Formula  Space group  System  experiment  Functional  Result
monoclinic K$_{2}$Ta$_{3}$Cl$_{9}$  C2/m, #12  -  -  derived from G0W0 from HSE06  widening of HSE06's gap by G0W0 1.13 eV
(001)-oriented monoclinic Ba(SCN)$_{2}$ surface  C2/c, #15  -  -  DFT-r2SCAN  surface energy 0.2 J/m2
tetragonal YAu$_{2}$  I4/mmm, #139  -  formation enthalpy = -253.8 kJ/mol, or -0.8768 eV/atom (high-temperature direct synthesis calorimetry)  the RPA on formation and cohesion (on r2SCAN's orbitals)  cohesive energy by the RPA 4.50 eV per atom; formation energy by the RPA -0.89 eV per atom
trigonal KAg$_{2}$FeV$_{2}$O$_{8}$  P$\bar{3}$, #147  -  -  r2SCAN+U  formation energy -1.8 eV/atom
spinel CdAl2O4  Fd-3m  -  -  DFT-r2SCAN  shear modulus 72 GPa; Young's modulus 192 GPa
monoclinic CsBiO$_{2}$  C2/c, #15  -  -  DFT-r2SCAN  density 6.32 g/cm³; energy above competing phases -16 meV/atom; cohesive energy 3.62 eV/atom
beta-NaFeO2-type LiFeO$_{2}$  -  -  -  r2SCAN+U  net magnetic moment 0.0 μB/atom
Ga4Ge3O12  P-1  -  -  r2SCAN+rVV10  density 6.23 g/cm³; cohesive energy 4.99 eV/atom
monoclinic CsCaPO$_{4}$  P2$_{1}$/m, #11  -  -  DFT-r2SCAN  density 3.70 g/cm³; energy above competing phases -4 meV/atom; cohesive energy 5.35 eV/atom
rhombohedral SrPb$_{3}$S$_{4}$  R$\bar{3}$m, #166  -  -  r2SCAN+rVV10  density 6.53 g/cm³; energy above competing phases 13 meV/atom; cohesive energy 4.04 eV/atom
Ti10Ga3Sb3  Fmm2  -  -  DFT-r2SCAN  density 6.32 g/cm³; energy above competing phases 3 meV/atom; cohesive energy 4.52 eV/atom; states at Fermi level 0.58 per eV per atom
rhombohedral Ba$_{3}$RuO$_{6}$  R$\bar{3}$, #148  -  -  DFT-r2SCAN  net magnetic moment 0.2 μB/atom
orthorhombic CoGaSn  Pnma, #62  -  -  DFT-r2SCAN  formation energy 0.0 eV/atom
IrSbTe  P213  -  density = 11.2 g/cm³ (pyrite type, 298 K, ordered, X-ray density)  HSE06+D3  theoretical least direct gap 1.58 eV; theoretical band gap with spin-orbit coupling 1.09 eV; density 11.60 g/cm³; energy above competing phases -142 meV/atom
(130)-oriented orthorhombic Ti$_{2}$Ge$_{3}$ surface  Cmce, #64  -  -  DFT-r2SCAN  work function 4.5 eV
monoclinic Y$_{2}$MnFeO$_{6}$  P2$_{1}$/c, #14  transition: Curie  -  HSE06 fit to orders, Monte Carlo  Curie temperature by the fit to orders in HSE06 168 K